First-principles data

Al4Te3S in Cm by rVV10 => conduction-band effective mass 0.30 m₀
YTiIrZn in F-43m by PBEsol+SOC => formation energy -0.41 eV per atom
TiZr2Ag in Cmmm by WC => calculated bandgap 0.00 eV
SrNi2Si2 in I4/mmm by DFT (PBEsol) => formation energy -0.61 eV per atom
Ca6Se3O2 in C2/m by vdW-DF2 => calculated lowest direct band-gap energy E_dir 0.559 eV
TiRhAs in F-43m, +2% strain along the [111] axis, no transverse cell relaxation by PBEsol+SOC => calculated lowest direct band-gap energy E_dir 1.528 eV
ferroelectric LiTaO3 in R3c, -1.6% biaxial strain in the (10-10) plane by SCAN0 => calculated lowest direct band-gap energy E_dir 6.480 eV; vs expt.: unstrained LiTaO3 (R3c): smallest direct gap 4.9 eV (298 K)
SrSiO3 in P2_12_12_1 by rigid-ion Morse (force field) => K0 40 GPa; vs expt.: SrSiO3 (Pm-3m): bulk modulus 211 GPa (diamond-anvil cell P-V data)
TaVMn in Imma by HSE06 hybrid DFT => calculated bandgap 0.00 eV
CrCo2Zn in Fm-3m by TM => D(E) averaged from about 0.2 eV below to about 0.2 eV above EF 1.082 states/eV per atom, mean Fermi velocity ⟨vF⟩ 1.359 10⁵ m/s, DOS spin polarization near EF 83.23 %, largest atomic spin magnetic moment 0.827 Bohr magnetons
Zr2TiAu in P4/mmm, +0.8% biaxial strain in the (100) plane by EAM (force field) => min. optical phonon freq. at Γ (imag. as negative) 66.72 cm-1
Zr3In in Pmmm by PET-OMat-S (machine-learned potential) => formation energy -0.19 eV per atom
Cs2CN2 in C2/m by MACE-MPA-0 (machine-learned potential) (remark: without LO-TO splitting) => highest Γ-point phonon frequency 1993 cm-1
LaPbSbO6 in P312 by PET-MAD-S 1.6 (machine-learned potential) => volume per atom 14.9 Å3/atom
Ga6Se5S in P3m1, under 1.5 GPa pressure by MACE-MPA-0+D3(BJ) (machine-learned potential) => min. optical phonon freq. at Γ (imag. as negative) 17.08 cm-1
NaAgS in Cmme by HSE06 hybrid DFT => conduction-band effective mass 0.37 m₀
CaAl2TiO6 in R3 by MACE-MPA-0 (machine-learned potential) => volume per atom 10.2 Å3/atom
MgCuF4 in P2_1/c by DFT (PBEsol) (remark: without LO-TO splitting) => highest Γ-point phonon frequency 527 cm-1
B3N2As in P3m1, using the B3N2P cell parameters by r2SCAN meta-GGA => min. optical phonon freq. at Γ (imag. as negative) 193.2 cm-1
FrAuSe in Cmcm by r2SCAN meta-GGA => conduction-band effective mass 0.27 m₀
BaZnGaSn2 in I-4m2 by r2SCAN meta-GGA => room-temperature resistivity 29.7 uOhm cm
double perovskite Cs2AgSbBr6 in Fm-3m by r2SCAN meta-GGA (remark: without LO-TO splitting) => highest Γ-point phonon frequency 171 cm-1
NaGaIn2Cl6 in R-3 by r2SCAN meta-GGA => formation energy -1.32 eV per atom
Co4Al3Si in P4/mmm by DFT-LDA => D(E) averaged from about 0.2 eV below to about 0.2 eV above EF 0.642 states/eV per atom, DOS spin polarization near EF 5.82 %, largest atomic spin magnetic moment 0.315 Bohr magnetons